Simulation summary

Formula  Symmetry  Theory  Cell parameter a [Å]  b-axis length [Å]  c-axis length [Å]  Density [g cm⁻³]  Mean distance to the closest neighbouring atom [Å]  Shortest interatomic contact [Å]  lab value
alpha-ZrSi  Pnma, orthorhombic  GGA-PBE  7.009  3.803  5.318  5.591  2.609  2.479  a = 6.968, b = 3.778, c = 5.291 Å (diffraction, on the paper's own axes), density = 5.56 g/cm³ (B27 orthorhombic)